First-principles data

formula	symmetry	system	method	remark	result	experiment
defective CaTiO<sub>3</sub> in the perovskite structure with 1 Ca vacancy and 2 Ti-site Nb per 8 f.u.	-	stress-free P1 cell, most stable ordering found, pseudocubic frame with a ≤ b ≤ c	DFT (PBEsol)	not checked against measurements	cell length a 3.816 Å; unit-cell dimension b 3.824 Å; lattice parameter c 3.834 Å; unit-cell volume per formula unit (V/Z) 55.93 Å3; average cation–anion–cation bond angle between linked octahedra 153.8 °; largest cell-angle deviation Δθ<sub>max</sub> from 90° 1.2 °	-
polar orthorhombic (Pca21) Hf0.5Zr0.5O2 with Ga on 12.5% of the cation sites and compensating vacancies on 3.12% of the O sites	-	(001) film at -2% biaxial strain, one quasi-random Hf14Zr14Ga4O62 cell	DFT-LDA	not checked against measurements	a-axis lattice parameter 5.088 Å; cell length b 4.875 Å; lattice constant c 5.077 Å	-
Li and Nb co-doped wurtzite GaN (4.17% and 4.17% of cation sites, respectively)	-	unstressed, disorder represented by a single Ga<sub>44</sub>Li<sub>2</sub>Nb<sub>2</sub>N<sub>48</sub> quasirandom cell	HSE06 hybrid DFT	not checked against measurements	a-axis lattice parameter 3.201 Å; lattice constant c 5.182 Å	-
Co<sub>2</sub>CaSi<sub>2</sub>	I4/mmm	-	r2SCAN meta-GGA	-	a-axis length 3.866 Å; lattice parameter c 9.881 Å	a = 3.916, c = 9.918 Å (X-ray diffraction)
rock salt GaN with compensating vacancies on 2.08% of the cation sites and compensating vacancies on 2.08% of the N sites	-	no external stress, supercell composition Ga<sub>47</sub>N<sub>47</sub>	r²SCAN+rVV10	-	a-axis lattice parameter 4.218 Å	-
wurtzite AlN with In on 16.7% of the cation sites	-	(0001) film at -2% biaxial strain, one quasi-random Al40In8N48 cell	DFT (PBEsol)	not checked against measurements	a-axis lattice parameter 3.115 Å; lattice constant c 5.173 Å	-
zincblende Al<sub>0.75</sub>Sc<sub>0.25</sub>N with 16.7% In cation substitution	-	unstressed, disorder represented by a single Al<sub>28</sub>Sc<sub>12</sub>In<sub>8</sub>N<sub>48</sub> quasirandom cell	r²SCAN+rVV10	not checked against measurements	a-axis lattice parameter 4.588 Å	-
perovskite-type SrTiO<sub>3</sub> in which lanthanum replaces 1 of the strontium atoms and aluminum replaces 1 of the titanium atoms in 4 formula units	-	most stable configuration found, (001)-oriented film, -1% epitaxial strain, P2 symmetry, pseudocubic a ≤ b	DFT-LDA	not checked against measurements; for one orientation of the dopants	cell length a 3.787 Å; unit-cell dimension b 3.787 Å; lattice parameter c 3.875 Å; unit-cell volume per formula unit (V/Z) 55.58 Å3; average cation–anion–cation bond angle between linked octahedra 170.6 °	-